Computed values

Crystal	Space group	Case	Theory	Calculated band gap [eV]	measured
ordered AlAs₀.₅Sb₀.₅	R3m, rhombohedral	-3% [0001] uniaxial strain	HSE06@PBE	1.08	-
lithium metaaluminate	P6₃/mmc, hexagonal	-	HSE06 hybrid DFT	5.73	-
TiPdPt2Si3Ge	Pm	-1.5% uniaxial strain along [001]	BLYP	0.00	-
zirconium orthogermanate	Pmn2₁, orthorhombic	-	HSE06@PBE	3.82	-
LaGe₂NbO₆	Amm2, orthorhombic	-	HSE06@PBE	4.35	-
HgGaAlTe₄	I4̄, tetragonal	-	DFT (PBEsol)	1.10	-
ordered AgIn₀.₅Ga₀.₅O₂	C2/m, monoclinic	-	DFT-LDA	0.42	-
SnZrF6	-	sheet, +1% biaxial strain in its plane	HSE06@PBE	6.55	-
BeMgO₂	P3m1, trigonal	-	mBJ	5.93	-
alpha-moly disilicide	I4/mmm, tetragonal	+1.6% axial strain along [110] at fixed cross-section	DFT (PBE)	0.00	-
YNiSb	F4̄3m, cubic	-	DFT (PBEsol)	0.29	-
NaSrTa2O6	Cmmm	+1% biaxial strain in the (001) plane	LAK	0.00	-
In2GaAlO6	R3	+1% biaxial strain in the (0001) plane	HSE06@PBE	3.69	-
Cd₂HgSe₃	P3m1, trigonal	-	PBEsol0	1.00	-
6H-zinc(II) selenide	-	+3% [11̄00] uniaxial strain	WC	1.09	unstrained ZnSe (F-43m): band gap = 2.69 eV
WNb₄C₅	R3̄m, rhombohedral	-	DFT (PBE)	0.00	-
TiGeO₄	Cmmm, orthorhombic	in the unit cell of SnGeO₄	HSE06 hybrid DFT	2.54	-
Sb2Te3	-	sheet	LAK	0.93	-
InBNP	Cm, monoclinic	-	PW91	0.00	-
Ba2FeNbO6	P4/mmm	-2% biaxial strain in the (001) plane	DFT (PBEsol)	0.00	-
tetragonal germanium oxide	-	(001) in-plane biaxial strain of -1%	HSE06 hybrid DFT	3.29	unstrained GeO2 (rutile, P42/mnm): band gap = 4.6 eV (single crystal, spectroscopic ellipsometry)
AlSb	F-43m	-	DFT-LDA	1.18	band gap = 1.6 eV (sphalerite, 298 K)
AlBN₂	P3m1, trigonal	(0001) in-plane biaxial strain of -3.6%	PW91	3.65	-
D022 tantalum trialuminide	I4/mmm, tetragonal	pressure: 4 GPa	PBE+SOC	0.00	TaAl3 (I4/mmm) at ambient pressure: band gap = 0 eV (metallic, no gap)